Computed values

Q: What does SCAN give for SiPb in #119?
A: The average DOS within approximately ±0.2 eV of the Fermi level is 0.430 states/eV per atom and the ⟨vF⟩ is 12.76 10⁵ m/s.

Task: estimate the PET-OMat-S (machine-learned potential) result for Fe₂CoNiB₄ in #6.
Answer: volume per atom 7.9 Å3/atom

Q: What does PET-OMat-S (machine-learned potential) give for Na₂Co₃P₂Cl₂ in #15?
A: The shear modulus (VRH average) is 8.27 GPa and the isotropic Young's modulus in the Voigt–Reuss–Hill (VRH) scheme is 21.96 GPa.

Q: What does DFT (PBE) give for In₂Ga₂SeTe₃ in #42 (+2.4% (001) biaxial strain, out-of-plane dimension fixed)?
A: The strain energy per atom is 5.642 meV per atom and the avg. in-plane stress (+ = tension) is 1.236 GPa.

Q: What does PW91 give for TaMoN₂ in #44?
A: The average DOS within approximately ±0.2 eV of the Fermi level is 0.358 states/eV per atom and the ⟨vF⟩ is 4.830 10⁵ m/s.

Task: estimate the DFT (LDA) result for Sb₂RhCoO₆ in #99.
Answer: volume per atom 11.3 Å3/atom

Q: What does DFT (PBEsol) give for BaHfTi₂O₇ in #74 (at 8 gigapascals)?
A: The volume per atom is 11.6 Å3/atom.

Q: What does DFT (PBEsol) give for AlSb in #216 (+3% (111) biaxial strain, out-of-plane dimension fixed) (remark: without LO-TO splitting)?
A: The top zone-centre optical mode is 297 cm^-1.
Experiment gives unstrained AlSb (F-43m) a highest zone-centre phonon of 319 cm⁻¹ (infrared reststrahlen reflectivity).

Q: What does DFT (PBE) give for a nanosheet of BiSb₃Se₃Te₃ (biaxial in-plane strain ε = +1.2%) (remark: doubtful)?
A: The conduction band minimum below the vacuum level is 4.47 eV.

Q: What does r²SCAN+D3(BJ) give for Mo₃WS₈ in #44 (biaxially strained by +1% in the (010) plane)?
A: The volume per atom is 18.2 Å3/atom.

Q: What does DFT (PBEsol) give for Cr3MoO12 in I4mm (at 6 GPa) (remark: doubtful)?
A: The cell parameter a is 6.983 angstrom, the lattice parameter c is 8.020 angstrom, the theoretical density is 3.770 g/cm³, the average nearest-neighbor distance ⟨dNN⟩ is 1.682 angstrom and the Cr-site bond distance averaged over the first neighbor shell is 1.817 angstrom.

Task: estimate the DFT (PBE) result for InGa₃O₆ in #146.
Answer: calculated band gap 2.45 eV
Measurements on (In0.25Ga0.75)2O3 (alloy) find a band gap of 4.55 eV (PLD film).

Q: What does DFT (PBE) give for Ru₂NiAl₃ in #47?
A: The average DOS within approximately ±0.4 eV of the Fermi level is 0.366 states/eV per atom.

Q: What does hybrid DFT (HSE06) give for tetragonal PbTiO₃ in #99?
A: The calculated smallest direct gap is 3.559 eV.

Task: estimate the DFT (PBE) result for TaGa3 in I4/mmm (at 3 GPa).
Answer: volume per atom 15.8 Å3/atom
In the lab, TaGa3 (I4/mmm) at ambient pressure shows a volume of 16.05 Å³/atom (diffraction).

Task: estimate the DFT (PBEsol) result for Mg₂OsH₆ in #225 (biaxially strained by +3% in the (111) plane).
Answer: strain energy per atom 7.178 meV per atom and avg. in-plane stress (+ = tension) 4.742 GPa